Computed values

| Compound | Symmetry | Case | Theory | Remark | Result | experiment |
|---|---|---|---|---|---|---|
| AuC16Ta8Tm7 | No. 2 | - | r²SCAN | - | compression modulus 206 GPa | - |
| Gd2InRu2 | No. 127 | - | r²SCAN | - | magnetization M 2.82 μB per atom | - |
| HeV8C8 | Imm2 | no spin | r²SCAN | - | V/N 9.0 Å3/atom | - |
| B2RuY | No. 62 | (1 0 1) surface | r²SCAN | - | r²SCAN adsorption energy E_ads of molecularly adsorbed H2O -0.94 eV | - |
| Tl2Pd3S4 | Fmmm | - | r2SCAN+rVV10 | - | volumetric mass density 7.25 g/cm^3; ΔE vs. competing phases 21 meV atom⁻¹; cohesive energy (E_coh) 3.81 eV atom⁻¹ | - |
| Al3NZr5 | No. 193 | - | GGA-PBEsol | - | V/N 17.9 Å3/atom | - |
| O9Sr2Ta5 | No. 123 | (0 0 1) surface | RPBE | - | energy of hydrogen adsorption with the revised Perdew–Burke–Ernzerhof (RPBE) functional -1.00 eV | - |
| forsterite (Mg2SiO4) | Pnma | - | HSEsol | - | formation energy -3.02 eV atom⁻¹ | formation enthalpy = -2170.4 kJ/mol (forsterite, 298.15 K) |
| Cu3Au-type Pt3Sn | - | - | the RPA on formation and cohesion (on r2SCAN's orbitals) | - | E_coh (RPA) 5.47 eV atom⁻¹ | - |
| CdMgSe4Zn2 | No. 121 | Cu interstitial defect | r2SCAN+rVV10 | may include the filling of a band | binding energy (BE) of one additional Cu atom -2.45 eV | - |
| D019 GaMn3 | No. 194 | (20-21) surface | r²SCAN | - | work function φ 4.27 eV | - |
| Cu6LuO8 | No. 225 | (1 1 1) surface | r2SCAN+U+rVV10 | - | surface energy σ 1.73 J/m² | - |
| In3MgSc5 | No. 193 | compare: elements | GGA-PBEsol | - | GGA-PBEsol atomic volume 22.07 Å3/atom; E_f (PBEsol) -0.420 eV atom⁻¹; highest PBEsol on-site magnetic moment 0.00 μ_B | - |
| Al3Np | No. 221 | - | r²SCAN | - | max. atomic moment 3.54 μ_B; saturation magnetisation μ_0M_s 0.00 T; abs(P(EF)) 0.00 %; energetic preference for ferromagnetism over the lowest-lying alternative ordering -125 meV per magnetic atom | ordered moment = 1.3 μB (polycrystal, for Np, neutron diffraction and 237Np Mössbauer spectroscopy) |
| Ag3AsS4 (silver thioarsenate) | No. 31 | neutral Ag vacancy, Ag-rich growth conditions | r²SCAN | - | energy of formation 0.82 eV | - |
| S3Se3Zr2 | No. 6 | - | r2SCAN+D4 | - | G 20 GPa; modulus of elasticity 49 GPa | - |